Computed values

DFT (PBEsol) gives rhombohedral C$_3$Si$_2$ (space group R3m, No. 160) (biaxially strained by -3% in the (11$\bar{2}$0) plane) a mean atomic volume of 9.2 Å³ per atom. GFN1-xTB (tight binding) predicts that Ag2Br3 (space group R-3c) has a mean atomic volume of 27.3 Å³ per atom. DFT (PBE) gives CrF3 (space group R-3c) a mean atomic volume of 11.6 Å³ per atom. DFT (PBEsol) predicts that trigonal BC$_2$Ta (space group P3m1, No. 156) has a mean atomic volume of 10.1 Å³ per atom. BLYP gives La2AsN (space group P4/mmm) a mean atomic volume of 25.9 Å³ per atom. DFT (PBE) predicts that orthorhombic CoMnNi$_2$ (space group Pmmm, No. 47) (under uniaxial strain of -4.5% in the [001] direction) has a mean atomic volume of 11.0 Å³ per atom. PET-MAD-S 1.6 (machine-learned potential) gives Ga2Al2SbAs3 (space group Fmm2) (at 1 GPa) a mean atomic volume of 24.0 Å³ per atom. DFT (PBEsol) predicts that orthorhombic FeLiO$_4$P (space group Pnma, No. 62) (biaxially strained by +0.5% in the (001) plane) has a mean atomic volume of 10.3 Å³ per atom. In the lab, unstrained FeLiO4P (Pnma) shows a volume of 10.41 Å³/atom (diffraction). SevenNet-l3i5 (machine-learned potential) gives tetragonal Al$_2$CoNi (space group P4/mmm, No. 123) a mean atomic volume of 11.9 Å³ per atom. DFT (PBEsol) predicts that orthorhombic Hf$_2$S$_6$Zr (space group Immm, No. 71) has a mean atomic volume of 19.5 Å³ per atom. MACE-MPA-0 (machine-learned potential) gives monoclinic AlGaO$_3$ (space group Cm, No. 8) (under uniaxial strain of +1.5% in the [001] direction) a mean atomic volume of 10.3 Å³ per atom. PET-OMat-S (machine-learned potential) gives rhombohedral InO$_6$Ti$_3$ (space group R3, No. 146) a mean atomic volume of 11.4 Å³ per atom. GFN1-xTB (tight binding) predicts that monoclinic Pt$_2$S$_8$SnZr (space group C2/m, No. 12) has a mean atomic volume of 19.6 Å³ per atom. DFT (PBEsol) predicts that CoCuGa6 (space group P-6m2) has a mean atomic volume of 15.2 Å³ per atom. DFT (PBE) gives ilmenite-type NiO$_3$Ti (under uniaxial strain of -2.4% in the [1$\bar{1}$00] direction) a mean atomic volume of 10.2 Å³ per atom. In experiments on unstrained NiO3Ti (R-3), the volume is 10.08 Å³/atom (diffraction). PET-OMat-S (machine-learned potential) gives tetragonal FeNi (space group P4/nmm, No. 129) (P4/nmm before relaxation) a mean atomic volume of 11.2 Å³ per atom. Experimentally, FeNi (P4/mmm) has a volume of 11.49 Å³/atom (diffraction).